First-principles data

Compound & Space group & Theory & Average volume per atom [Å³/atom] & measured \\
\hline
P2O2Te & I4/mmm, #139 & PBEsol & 13.7 & - \\
selenium & C222_1, #20 & rev-vdW-DF2 & 28.4 & Se (P21/c): volume = 30.13 Å³/atom (diffraction) \\